Computed values

formula & symmetry & system & functional & remark & result & lab value \\
\hline
trigonal Re₂SiO₆ & P3̄1m & temperature: 300 & Boltzmann equation in r2SCAN & - & Tr(κL)/3 (r2SCAN, T = 300 K) 58.6 W m⁻¹ K⁻¹; κ_lat along the lowest-conductivity axis (T = 300 K, BTE, r²SCAN) 54.20 W m⁻¹ K⁻¹; ratio of κL in the most conductive direction to that in the least conductive at 300 K (Boltzmann transport, r²SCAN) 1.12; mean phonon Γ/ω at 300 K (r2SCAN BTE) 0.40 %; wave-like tunneling fraction of the lattice thermal conductivity at 300 K from the Boltzmann transport equation with r2SCAN 0.00 % & - \\
tetragonal LiKSi₂ & I4₁/acd & temperature: 300 & Boltzmann equation in r2SCAN & - & Tr(κL)/3 (r2SCAN, T = 300 K) 1.11 W m⁻¹ K⁻¹; κ_lat along the lowest-conductivity axis (T = 300 K, BTE, r²SCAN) 0.86 W m⁻¹ K⁻¹; ratio of κL in the most conductive direction to that in the least conductive at 300 K (Boltzmann transport, r²SCAN) 1.44; mean phonon Γ/ω at 300 K (r2SCAN BTE) 2.80 %; wave-like tunneling fraction of the lattice thermal conductivity at 300 K from the Boltzmann transport equation with r2SCAN 17.00 % & - \\
orthorhombic RbB₂PO₆ & Pna2₁ & temperature: 300 & Boltzmann equation in r2SCAN & - & Tr(κL)/3 (r2SCAN, T = 300 K) 1.57 W m⁻¹ K⁻¹; κ_lat along the lowest-conductivity axis (T = 300 K, BTE, r²SCAN) 0.30 W m⁻¹ K⁻¹; ratio of κL in the most conductive direction to that in the least conductive at 300 K (Boltzmann transport, r²SCAN) 10.07; mean phonon Γ/ω at 300 K (r2SCAN BTE) 4.76 %; wave-like tunneling fraction of the lattice thermal conductivity at 300 K from the Boltzmann transport equation with r2SCAN 22.71 % & - \\
delafossite CoCuO₂ & R3̄m & temperature: 300 & Boltzmann equation in r2SCAN & - & Tr(κL)/3 (r2SCAN, T = 300 K) 108.6 W m⁻¹ K⁻¹; κ_lat along the lowest-conductivity axis (T = 300 K, BTE, r²SCAN) 107.31 W m⁻¹ K⁻¹; ratio of κL in the most conductive direction to that in the least conductive at 300 K (Boltzmann transport, r²SCAN) 1.04; mean phonon Γ/ω at 300 K (r2SCAN BTE) 1.33 %; wave-like tunneling fraction of the lattice thermal conductivity at 300 K from the Boltzmann transport equation with r2SCAN 0.09 % & - \\
tetragonal SnCs₂Ge & I4̄c2 & temperature: 300 & Boltzmann equation in r2SCAN & - & Tr(κL)/3 (r2SCAN, T = 300 K) 0.20 W m⁻¹ K⁻¹; κ_lat along the lowest-conductivity axis (T = 300 K, BTE, r²SCAN) 0.18 W m⁻¹ K⁻¹; ratio of κL in the most conductive direction to that in the least conductive at 300 K (Boltzmann transport, r²SCAN) 1.17; mean phonon Γ/ω at 300 K (r2SCAN BTE) 6.67 %; wave-like tunneling fraction of the lattice thermal conductivity at 300 K from the Boltzmann transport equation with r2SCAN 58.57 % & - \\
rhombohedral Cs₂CdSe₂O₆ & R3̄m & temperature: 300 & Boltzmann equation in r2SCAN & - & Tr(κL)/3 (r2SCAN, T = 300 K) 1.3 W m⁻¹ K⁻¹; κ_lat along the lowest-conductivity axis (T = 300 K, BTE, r²SCAN) 0.80 W m⁻¹ K⁻¹; ratio of κL in the most conductive direction to that in the least conductive at 300 K (Boltzmann transport, r²SCAN) 1.93; mean phonon Γ/ω at 300 K (r2SCAN BTE) 4.50 %; wave-like tunneling fraction of the lattice thermal conductivity at 300 K from the Boltzmann transport equation with r2SCAN 16.00 % & - \\
hexagonal Ga₃ScLu₂O₉ & P6₃cm & temperature: 300 & Boltzmann equation in r2SCAN & - & Tr(κL)/3 (r2SCAN, T = 300 K) 12.3 W m⁻¹ K⁻¹; κ_lat along the lowest-conductivity axis (T = 300 K, BTE, r²SCAN) 11.32 W m⁻¹ K⁻¹; ratio of κL in the most conductive direction to that in the least conductive at 300 K (Boltzmann transport, r²SCAN) 1.26; mean phonon Γ/ω at 300 K (r2SCAN BTE) 1.78 %; wave-like tunneling fraction of the lattice thermal conductivity at 300 K from the Boltzmann transport equation with r2SCAN 4.20 % & - \\
chalcopyrite zinc germanium arsenide & I4̄2d & temperature: 300 & Boltzmann equation in r2SCAN & - & Tr(κL)/3 (r2SCAN, T = 300 K) 19.6 W m⁻¹ K⁻¹; κ_lat along the lowest-conductivity axis (T = 300 K, BTE, r²SCAN) 19.37 W m⁻¹ K⁻¹; ratio of κL in the most conductive direction to that in the least conductive at 300 K (Boltzmann transport, r²SCAN) 1.04; mean phonon Γ/ω at 300 K (r2SCAN BTE) 0.69 %; wave-like tunneling fraction of the lattice thermal conductivity at 300 K from the Boltzmann transport equation with r2SCAN 1.20 % & thermal conductivity = 0.11 W/(cm K) (300 K) \\
Zn4W4Mo3N14 & P-6m2 & temperature: 300 & Boltzmann equation in r2SCAN & - & Tr(κL)/3 (r2SCAN, T = 300 K) 17.3 W m⁻¹ K⁻¹; mean phonon Γ/ω at 300 K (r2SCAN BTE) 0.96 %; wave-like tunneling fraction of the lattice thermal conductivity at 300 K from the Boltzmann transport equation with r2SCAN 2.18 % & - \\
rhombohedral TlPd₂Fe₆LaSb₂₄ & R3̄ & temperature: 300 & Boltzmann equation in r2SCAN & - & Tr(κL)/3 (r2SCAN, T = 300 K) 2.32 W m⁻¹ K⁻¹; κ_lat along the lowest-conductivity axis (T = 300 K, BTE, r²SCAN) 2.31 W m⁻¹ K⁻¹; ratio of κL in the most conductive direction to that in the least conductive at 300 K (Boltzmann transport, r²SCAN) 1.01; mean phonon Γ/ω at 300 K (r2SCAN BTE) 0.85 %; wave-like tunneling fraction of the lattice thermal conductivity at 300 K from the Boltzmann transport equation with r2SCAN 10.25 % & - \\
orthorhombic scandium oxyfluoride (ScOF) & Pmn2₁ & temperature: 300 & Boltzmann equation in r2SCAN & - & Tr(κL)/3 (r2SCAN, T = 300 K) 8.4 W m⁻¹ K⁻¹; κ_lat along the lowest-conductivity axis (T = 300 K, BTE, r²SCAN) 5.77 W m⁻¹ K⁻¹; ratio of κL in the most conductive direction to that in the least conductive at 300 K (Boltzmann transport, r²SCAN) 1.76; mean phonon Γ/ω at 300 K (r2SCAN BTE) 2.43 %; wave-like tunneling fraction of the lattice thermal conductivity at 300 K from the Boltzmann transport equation with r2SCAN 4.90 % & - \\
orthorhombic Cs₅SiBiAs₂ & Pnma & temperature: 300 & Boltzmann equation in r2SCAN & - & Tr(κL)/3 (r2SCAN, T = 300 K) 0.26 W m⁻¹ K⁻¹; κ_lat along the lowest-conductivity axis (T = 300 K, BTE, r²SCAN) 0.22 W m⁻¹ K⁻¹; ratio of κL in the most conductive direction to that in the least conductive at 300 K (Boltzmann transport, r²SCAN) 1.41; mean phonon Γ/ω at 300 K (r2SCAN BTE) 5.19 %; wave-like tunneling fraction of the lattice thermal conductivity at 300 K from the Boltzmann transport equation with r2SCAN 42.30 % & - \\
orthorhombic GaIn₃Se₃ & Pnnm & temperature: 300 & Boltzmann equation in r2SCAN & - & Tr(κL)/3 (r2SCAN, T = 300 K) 0.87 W m⁻¹ K⁻¹; κ_lat along the lowest-conductivity axis (T = 300 K, BTE, r²SCAN) 0.43 W m⁻¹ K⁻¹; ratio of κL in the most conductive direction to that in the least conductive at 300 K (Boltzmann transport, r²SCAN) 3.04; mean phonon Γ/ω at 300 K (r2SCAN BTE) 3.31 %; wave-like tunneling fraction of the lattice thermal conductivity at 300 K from the Boltzmann transport equation with r2SCAN 13.68 % & - \\
orthorhombic Ir₂V₂Ge₉ & Imm2 & temperature: 300 & Boltzmann equation in r2SCAN & - & Tr(κL)/3 (r2SCAN, T = 300 K) 12.9 W m⁻¹ K⁻¹; mean phonon Γ/ω at 300 K (r2SCAN BTE) 0.51 %; wave-like tunneling fraction of the lattice thermal conductivity at 300 K from the Boltzmann transport equation with r2SCAN 1.89 % & - \\
IrPS & P213 & temperature: 300 & Boltzmann equation in r2SCAN & - & Tr(κL)/3 (r2SCAN, T = 300 K) 50.6 W m⁻¹ K⁻¹; κ_lat along the lowest-conductivity axis (T = 300 K, BTE, r²SCAN) 50.62 W m⁻¹ K⁻¹; ratio of κL in the most conductive direction to that in the least conductive at 300 K (Boltzmann transport, r²SCAN) 1.00; mean phonon Γ/ω at 300 K (r2SCAN BTE) 0.18 %; wave-like tunneling fraction of the lattice thermal conductivity at 300 K from the Boltzmann transport equation with r2SCAN 0.12 % & - \\
PbThMo10Re2Se4S12 & P-1 & temperature: 300 & Boltzmann equation in r2SCAN & - & Tr(κL)/3 (r2SCAN, T = 300 K) 1.25 W m⁻¹ K⁻¹; κ_lat along the lowest-conductivity axis (T = 300 K, BTE, r²SCAN) 0.92 W m⁻¹ K⁻¹; ratio of κL in the most conductive direction to that in the least conductive at 300 K (Boltzmann transport, r²SCAN) 1.75; mean phonon Γ/ω (r2SCAN, 300 K) 1.3 %; wave-like tunneling fraction of the lattice thermal conductivity at 300 K from the Boltzmann transport equation with r2SCAN 10.88 % & - \\
tetragonal AlRu₄TaTiSi & P4/mmm & temperature: 300 & Boltzmann equation in r2SCAN & without scattering by electrons & Tr(κL)/3 (r2SCAN, T = 300 K) 18.9 W m⁻¹ K⁻¹; κ_lat along the lowest-conductivity axis (T = 300 K, BTE, r²SCAN) 16.83 W m⁻¹ K⁻¹; ratio of κL in the most conductive direction to that in the least conductive at 300 K (Boltzmann transport, r²SCAN) 1.18 & - \\
PbHfO3 & Pbam & temperature: 300 & Boltzmann equation in r2SCAN & - & Tr(κL)/3 (r2SCAN, T = 300 K) 1.17 W m⁻¹ K⁻¹; κ_lat along the lowest-conductivity axis (T = 300 K, BTE, r²SCAN) 1.10 W m⁻¹ K⁻¹; ratio of κL in the most conductive direction to that in the least conductive at 300 K (Boltzmann transport, r²SCAN) 1.16; mean phonon Γ/ω (r2SCAN, 300 K) 7.8 %; wave-like tunneling fraction of the lattice thermal conductivity at 300 K from the Boltzmann transport equation with r2SCAN 57.24 % & - \\
trirutile magnesium antimonate & - & temperature: 300 & Boltzmann equation in r2SCAN & - & Tr(κL)/3 (r2SCAN, T = 300 K) 29.4 W m⁻¹ K⁻¹; κ_lat along the lowest-conductivity axis (T = 300 K, BTE, r²SCAN) 27.56 W m⁻¹ K⁻¹; ratio of κL in the most conductive direction to that in the least conductive at 300 K (Boltzmann transport, r²SCAN) 1.19; mean phonon Γ/ω at 300 K (r2SCAN BTE) 0.71 %; wave-like tunneling fraction of the lattice thermal conductivity at 300 K from the Boltzmann transport equation with r2SCAN 1.03 % & - \\
tetragonal Be₃GeP₂S₂ & P4̄m2 & temperature: 300 & Boltzmann equation in r2SCAN & - & Tr(κL)/3 (r2SCAN, T = 300 K) 54.2 W m⁻¹ K⁻¹; κ_lat along the lowest-conductivity axis (T = 300 K, BTE, r²SCAN) 26.89 W m⁻¹ K⁻¹; ratio of κL in the most conductive direction to that in the least conductive at 300 K (Boltzmann transport, r²SCAN) 2.53; mean phonon Γ/ω at 300 K (r2SCAN BTE) 0.35 %; wave-like tunneling fraction of the lattice thermal conductivity at 300 K from the Boltzmann transport equation with r2SCAN 0.18 % & - \\
rhombohedral scandium(III) oxide (Sc₂O₃) & R3̄c & temperature: 300 & Boltzmann equation in r2SCAN & - & Tr(κL)/3 (r2SCAN, T = 300 K) 15.8 W m⁻¹ K⁻¹; κ_lat along the lowest-conductivity axis (T = 300 K, BTE, r²SCAN) 15.73 W m⁻¹ K⁻¹; ratio of κL in the most conductive direction to that in the least conductive at 300 K (Boltzmann transport, r²SCAN) 1.01; mean phonon Γ/ω at 300 K (r2SCAN BTE) 1.38 %; wave-like tunneling fraction of the lattice thermal conductivity at 300 K from the Boltzmann transport equation with r2SCAN 2.99 % & Sc2O3 (Ia-3): thermal conductivity = 16.5 W/(m K) (295 K) \\
2H-zinc(II) sulfide & - & temperature: 300 & Boltzmann equation in r2SCAN & - & Tr(κL)/3 (r2SCAN, T = 300 K) 36.8 W m⁻¹ K⁻¹; κ_lat along the lowest-conductivity axis (T = 300 K, BTE, r²SCAN) 36.33 W m⁻¹ K⁻¹; ratio of κL in the most conductive direction to that in the least conductive at 300 K (Boltzmann transport, r²SCAN) 1.04; mean phonon Γ/ω at 300 K (r2SCAN BTE) 1.85 %; wave-like tunneling fraction of the lattice thermal conductivity at 300 K from the Boltzmann transport equation with r2SCAN 0.20 % & ZnS (phase not stated): thermal conductivity = 0.27 W/(cm K) (300 K, pulse method) \\
CsIO3 & Pmn21 & temperature: 300 & Boltzmann equation in r2SCAN & - & Tr(κL)/3 (r2SCAN, T = 300 K) 0.93 W m⁻¹ K⁻¹; κ_lat along the lowest-conductivity axis (T = 300 K, BTE, r²SCAN) 0.84 W m⁻¹ K⁻¹; ratio of κL in the most conductive direction to that in the least conductive at 300 K (Boltzmann transport, r²SCAN) 1.18; mean phonon Γ/ω at 300 K (r2SCAN BTE) 5.70 %; wave-like tunneling fraction of the lattice thermal conductivity at 300 K from the Boltzmann transport equation with r2SCAN 15.00 % & - \\
rhombohedral BiPb₆TlCs₈O₁₂ & R3 & temperature: 300 & Boltzmann equation in r2SCAN & - & Tr(κL)/3 (r2SCAN, T = 300 K) 0.65 W m⁻¹ K⁻¹; κ_lat along the lowest-conductivity axis (T = 300 K, BTE, r²SCAN) 0.64 W m⁻¹ K⁻¹; ratio of κL in the most conductive direction to that in the least conductive at 300 K (Boltzmann transport, r²SCAN) 1.01; mean phonon Γ/ω at 300 K (r2SCAN BTE) 7.28 %; wave-like tunneling fraction of the lattice thermal conductivity at 300 K from the Boltzmann transport equation with r2SCAN 32.17 % & - \\